HSE06 predicts that monoclinic Al3PSe3 [Cm] has a theoretical lowest direct bandgap of 1.95 eV and a theoretical density of 3.50 g cm⁻³.
r²SCAN+rVV10 gives cubic VTl3O4 [I-43m] a theoretical lowest direct bandgap of 3.06 eV.
r²SCAN gives Cl4O3 [P-1] a theoretical lowest direct bandgap of 1.82 eV.
r²SCAN+U predicts that rhombohedral CoNiO3 [R-3] has a theoretical lowest direct bandgap of 0.95 eV.
HSE06 gives orthorhombic Zr2BaO5 [Cmmm] a theoretical lowest direct bandgap of 4.57 eV, a theoretical density of 5.81 g cm⁻³ and a ΔE vs. competing phases of 95 meV atom⁻¹.
HSE06 gives alpha-GeSe [Pnma] a theoretical lowest direct bandgap of 1.42 eV. In the lab, GeSe (Pnma) shows a smallest direct gap of 1.15 eV (single crystal, room-temperature absorption).
r²SCAN+rVV10 gives BaP2 [C2/c] a theoretical lowest direct bandgap of 1.00 eV.
HSE06 gives rhombohedral ZrBe2Mg2N4 [R-3m] a theoretical lowest direct bandgap of 3.07 eV.